Calculated properties

formula, symmetry, theory, remark, fractional change in magnetic moment per fractional change in volume, hydrostatic bulk modulus [GPa], observed
monoclinic RhSr₄Sb, #15, r²SCAN, -, 0.05, 23.7, -
monoclinic CrMgBiO₅, #14, r2SCAN+U, -, -0.07, 68.8, -
tetragonal LaCaSb, #139, r2SCAN+rVV10, -, 0.00, 50.8, -
hexagonal MnHfB₄, #191, r²SCAN, -, 1.22, 221, -
orthorhombic CoFeZr₆, #38, r²SCAN, -, 2.75, 101, -
tetragonal CrWB₂, #109, r²SCAN, -, 6.55, 284, -
tetragonal IrCoTi₄, #123, r²SCAN, -, 2.36, 163, -
CoTi2Se4, C2/m, r²SCAN, -, 1.18, 70.8, -
SrGaTeO6, P-31c, r²SCAN, -, 0.06, 89.3, -
hexagonal Al₁₂Rh₄Eu₃, #194, r²SCAN, -, 0.01, 113, -
rhombohedral Fe₁₅Mn₂Sm₂, #166, r²SCAN, 4f moments left out, 0.60, 126, -
SrRuO3, Pnma, r²SCAN, -, 0.06, 190, "bulk modulus = 171.7 GPa (polycrystal, 97% dense, ultrasonic pulse-echo)"
tetragonal AuPd₆Fe, #123, r²SCAN, -, 0.16, 180, -
orthorhombic Pt₃Pd₃Fe₂, #47, r²SCAN, -, 0.22, 217, -
VNiAs, Pnma, r²SCAN, -, 1.72, 152, -
tetragonal ZnFe₄Ti₃, #123, r²SCAN, -, 1.75, 123, -